First-principles data

r2SCAN+U predicts that Cr2MnNi3O24P6 [R3] has a computed minimum direct band gap of 0.08 eV. r2SCAN meta-GGA predicts that N3Na3W [Cc] has a computed minimum direct band gap of 2.18 eV and a computed SOC-corrected band gap of 2.15 eV. HSE06 hybrid DFT gives Sb2Te2Se [R3m] a computed minimum direct band gap of 0.68 eV, a computed SOC-corrected band gap of 0.27 eV and a computed smallest same-k valence-to-conduction gap with SOC of 0.27 eV. When Sb2Te2Se (alloy, R-3m) is measured, the band gap is 0.42 eV (98 K, FTIR). HSE06 hybrid DFT gives PaRb3Sc3Te8 [R-3m] a computed minimum direct band gap of 1.63 eV. r2SCAN+rVV10 gives KP [P212121] a computed minimum direct band gap of 1.37 eV. r2SCAN+rVV10 predicts that Cs3Mg2Br5Cl2 [I4/mmm] has a computed minimum direct band gap of 4.46 eV. HSE06 hybrid DFT gives Cl2H6N2Sr [C2/m] a computed minimum direct band gap of 6.39 eV and a computed SOC-corrected band gap of 6.39 eV. r2SCAN+rVV10 gives ordered Cs0.8Rb0.2H [R-3m] a computed minimum direct band gap of 2.63 eV. HSE06 hybrid DFT predicts that Cl2Co2O4Sr3 [I4/mmm] has a computed minimum direct band gap of 3.31 eV. HSE06 hybrid DFT predicts that AlAsIn2Se3 [Cm] has a computed minimum direct band gap of 1.37 eV and a computed SOC-corrected band gap of 1.36 eV. HSE06 hybrid DFT predicts that C4H4N2OS [P2_1/c] has a computed minimum direct band gap of 3.24 eV and a computed SOC-corrected band gap of 3.24 eV. HSE06 hybrid DFT predicts that Ge2MgTe3 [Immm] has a computed minimum direct band gap of 0.99 eV, a computed SOC-corrected band gap of 0.38 eV and a computed smallest same-k valence-to-conduction gap with SOC of 0.92 eV. HSE06 hybrid DFT gives Cl5CuMnTl [C2/c] a computed minimum direct band gap of 1.30 eV and a computed SOC-corrected band gap of 1.16 eV. HSE06 hybrid DFT gives AgKSe [P6_3/mmc] a computed minimum direct band gap of 1.13 eV and a computed SOC-corrected band gap of 1.10 eV. HSE06 hybrid DFT gives Cs2O5Te2 [Pbca] a computed minimum direct band gap of 3.83 eV, a computed SOC-corrected band gap of 3.63 eV and a computed smallest same-k valence-to-conduction gap with SOC of 3.63 eV. HSE06 hybrid DFT predicts that HO5PPt [P-1] has a computed minimum direct band gap of 3.28 eV, a computed SOC-corrected band gap of 3.32 eV and a computed smallest same-k valence-to-conduction gap with SOC of 3.32 eV.